Computed values

We ran MEAM (force field) on Ni and found that its volume is 11 Å³ per atom. Experiment gives Ni (Fm-3m) a volume of 10.94 Å³/atom (293 K, diffraction).
When the (010) MnRh6Al5 surface (Cmmm) (12.6 Å thick layer) is calculated with r2SCAN, the mean distance to the nearest neighbour is 2.544 Å, the distance between the film's outermost nuclei is 10.66 Å and the shortest distance between two atoms is 2.510 Å.
When TaNbW2Mo4 (P2/m) is calculated with HSE06, the calculated band gap is 0.0 eV.
We ran HSE06 on Se_Cl in La5Sn3Cl (P63/mcm) (substituted fraction x = 1/4) and found that its density of states within about 0.4 eV of the Fermi level is 0.606 states/eV per atom.
When Zr4Rh3Co (Pm) is calculated with LDA, the density of states within about 0.4 eV of the Fermi level is 0.673 states/eV per atom.
When Zn2Mo3O8 (P63mc) is calculated with r2SCAN (remark: doubtful: this method may have relaxed the cell to another structure than the given one), the lattice constant a is 5.747 Å and the lattice constant c is 10.41 Å. As measured, it has a = 5.782, c = 9.934 Å (293 K, diffraction).
We ran r2SCAN+rVV10 on Ge substituting for Al in ZrCo2Al (Fm-3m) (1 in 8) and found that its density of states within about 0.4 eV of the Fermi level is 0.393 states/eV per atom, its spin polarisation near the Fermi level is 65.83 %, its net spin moment of the cell is 9.003 μB and its largest spin moment on one atom is 0.876 μB.
When FeNi2 (I41/amd) is calculated with PBEsol+DMFT, the largest lasting moment of a d shell in the paramagnet is 2.433 μB and the largest instantaneous moment of a d shell is 2.692 μB.
We ran LDA on CoPt3Ni2Al6 (C2/m) (remark: not the ground state) and found that its density of states within about 0.4 eV of the Fermi level is 0.467 states/eV per atom, its spin polarisation near the Fermi level is -5.55 % and its largest spin moment on one atom is 0.416 μB.
We ran PBEsol on Cu substituting for Ni (site 3 of 4) in PdNi7 (R-3m) (14.3% Cu) and found that its lattice constant a is 2.518 Å, its lattice constant c is 48.66 Å, its mean distance from the doped site to its 12 nearest neighbours is 2.501 Å and its change in volume per atom is 0.890 %.
When the (10-10) MnAl6Si2 surface (P-62m) (5.9 Å thick layer) is calculated with HSE12s, the net magnetic moment is 0.3 μB per atom.
When Fe_Mn in Mn3Co8Si5 (Pm-3m) (substituted fraction x = 1/6) is calculated with PBEsol, the net spin moment of the cell is 34.91 μB and the largest spin moment on one atom is 3.082 μB.
We ran r2SCAN on BeMg2TeSeS (Cm) (remark: doubtful) and found that its hole mass (harmonic mean over directions) is 0.585 m_e.
We ran SOGGA11 on Se_O (site 1 of 3) in Sr2SnO4 (P42/ncm) (substituted fraction x = 1/16) and found that its substitution energy is 3.4 eV.
When the (110) V5Sb4 surface (I4/m) (6.9 Å thick layer) is calculated with HSE06 (remark: doubtful: it includes the strain energy of another functional's geometry), the surface energy is 0.5 J/m².
When Pd_Ag⁰ in V2PdAgS4 (P-3m1) (32 atoms per supercell, pure elements as reference) is calculated with vdW-DF-cx (remark: doubtful: it includes the strain energy of another functional's geometry), the formation energy is -0.1 eV.